HSE06 run on SrZn2As2 (P-3m1) finished: calculated band gap = 1.1 eV
HSE06 run on ScTeCl (C2/m) finished: calculated band gap = 1.8 eV
HSE06 run on La3InO6 (Cmc21) finished: calculated band gap = 4.3 eV
HSE06 run on LiFeSe2 (I-42d) finished: calculated band gap = 2.2 eV
HSE06 run on SrAuH (P-6m2) finished: calculated band gap = 2.1 eV
HSE06 run on BiHg2BeF7 (P-1) finished: calculated band gap = 4.0 eV
DD-r2SCANH with spin-orbit coupling run on Ga2UO6 (P-31m) finished: calculated band gap = 3.2 eV
HSE06 run on Y3GaS6 (Cmc2_1) finished: calculated band gap = 3.1 eV; vs experimental value: band gap = 2.88 eV (powder, optical absorption edge)
HSE06 run on yttrium dititanate (P2_1) finished: calculated band gap = 4.7 eV
HSE06 run on thallium fluoride (Fm-3m) finished: calculated band gap = 3.1 eV
r2SCAN run on chromium vanadate (Cmmm) finished: calculated band gap = 0.0 eV; vs experimental value: CrVO4 (phase II): band gap = 2.6 eV
HSE06+D3 run on CuTe2I (P21/c) finished: calculated band gap = 1.6 eV; vs experimental value: optical gap = 1.2 eV (single crystal, 298 K, spectral reflectance)
PBE run on InRhS2 (R3m) finished: calculated band gap = 0.0 eV
HSE06 run on SrS4O13 (C2/c) finished: calculated band gap = 7.0 eV
r2SCAN+rVV10 run on TaSi2 (I4/mmm) finished: calculated band gap = 0.0 eV; vs experimental value: TaSi2 (P6422): band gap = 0 eV (a metal, no gap)
HSE06 run on KPS3 (R3c) finished: calculated band gap = 2.3 eV
r2SCAN+U run on sodium hexafluoroferrate (R3) finished: calculated band gap = 4.1 eV
HSE06 run on α-sodium aluminate (R-3m) finished: calculated band gap = 7.0 eV
r2SCANh run on NbMoO5(OH) (Pc) finished: calculated band gap = 3.9 eV
GW (G0W0 from r2SCAN) run on KB5C (P4mm) finished: calculated band gap = 2.1 eV
r2SCAN run on YAlSi (P6_3/mmc) finished: calculated band gap = 0.0 eV
PBEsol run on ScV4C5 (R-3m) finished: calculated band gap = 0.0 eV
GW (G0W0 from r2SCAN) run on SrCaAs2O7 (C2), start: r²SCAN finished: calculated band gap = 6.9 eV
PBE run on TiMo (Cmmm) finished: calculated band gap = 0.0 eV
HSE06 run on SrMg3O4 (I-42m) finished: calculated band gap = 4.6 eV
HSE06 run on WTeO6 (R-3) finished: calculated band gap = 3.5 eV
HSE06 run on Lu2O2IBr (P4/nmm) finished: calculated band gap = 4.2 eV
r2SCAN+rVV10 run on wurtzite-stannite copper zinc germanium sulfide (Pmn2_1) finished: calculated band gap = 0.9 eV; vs experimental value: band gap = 2.1 eV (orthorhombic)
HSE06 run on calcium chloride (Fm-3m) finished: calculated band gap = 6.3 eV; vs experimental value: CaCl2 (Pnnm): band gap = 10.5 eV (single crystal, XPS and quantum yield)
r2SCAN run on K2NbVO6 (Imm2) finished: calculated band gap = 2.4 eV
r2SCAN+rVV10 run on CsSbSe2 (C2/c) finished: calculated band gap = 1.7 eV
r2SCAN run on ScBeAsSe (P3m1) finished: calculated band gap = 0.5 eV